Q: What does GGA-PBEsol give for CdSe (R3m)?
A: The volume is 28 Å^3/atom.
When CdSe (P63mc) is measured, the volume is 28.05 Å³/atom (diffraction).

Task: estimate the GGA-PBEsol result for TaIr (Cmmm).
Answer: lowest Γ-point phonon frequency excluding acoustic modes (imaginary reported as negative) 44.36 1/cm